Simulation summary

tetragonal CaMgGe2P4 (I-4, #82) was studied in DFT (PBEsol) (remark: doubtful: it relaxed to a cell whose proportions differ from the given one's by over 8%), where its average volume per atom equals 22.1 Å^3/atom.
orthorhombic Sn2Ge3Si3 (Amm2, #38) was studied in AM05, where its average volume per atom equals 24.8 Å^3/atom.
monoclinic HfRh2Al5 (Cm, #8) was studied in HSE06 hybrid DFT, where its average volume per atom equals 15.7 Å^3/atom.
Within optPBE-vdW, orthorhombic InBPSb (P2221, #17) (remark: doubtful: it relaxed to a cell whose proportions differ from the given one's by over 8%) is found to have an average volume per atom of 22.9 Å^3/atom.
triclinic KGaBr6 (P1, #1) was studied in r2SCAN meta-GGA, where its average volume per atom equals 37.6 Å^3/atom.
Within DFT (PBEsol), MgGa2HfN4 (P2/m) is found to have an average volume per atom of 10.2 Å^3/atom.
Within PET-MAD-S 1.6 (machine-learned potential), tetragonal Ta5Nb4 (I4/mmm, #139) (-1.5% uniaxial strain parallel to [001]) is found to have an average volume per atom of 18.2 Å^3/atom.
trigonal Cd3Se2Te (P31m, #157) was studied in DFT (PBEsol), where its average volume per atom equals 30.2 Å^3/atom.
Within r2SCAN meta-GGA, hexagonal Zr3Co2In3 (P-62m, #189) is found to have an average volume per atom of 18.8 Å^3/atom.
Within r2SCAN+D3(BJ), monoclinic SOCl2 (P21/m, #11) is found to have an average volume per atom of 23.9 Å^3/atom.
monoclinic ZrS3 (P21/m, #11) (-1.5% uniaxial strain parallel to [001]) was studied in HSE06+D3, where its average volume per atom equals 20.8 Å^3/atom.
Within r2SCAN meta-GGA, monoclinic CrTi2HfC2N2 (Cm, #8) (Cm ordering, 29% unlike pairs) is found to have an average volume per atom of 10.3 Å^3/atom.
tetragonal UCoGa5 (P4/mmm, #123) (biaxial ε_∥ = +1%, (001) plane) was studied in HSE06 hybrid DFT, where its average volume per atom equals 16.8 Å^3/atom. In the lab, unstrained UCoGa5 (P4/mmm) shows a volume of 17.21 Å³/atom (diffraction).
Within DFT (PBEsol), tetragonal PbSn2ZnTe4 (P4mm, #99) (at p = 6 GPa) is found to have an average volume per atom of 26.9 Å^3/atom.
tetragonal RbCoF3 (P4/mmm, #123) was studied in SevenNet-0 (machine-learned potential), where its average volume per atom equals 14.5 Å^3/atom.
Within PET-MAD-S 1.6 (machine-learned potential), Zr4Fe2Pt2SbAs3 (C2) (-4.5% biaxial strain in the (100) plane) is found to have an average volume per atom of 17.9 Å^3/atom.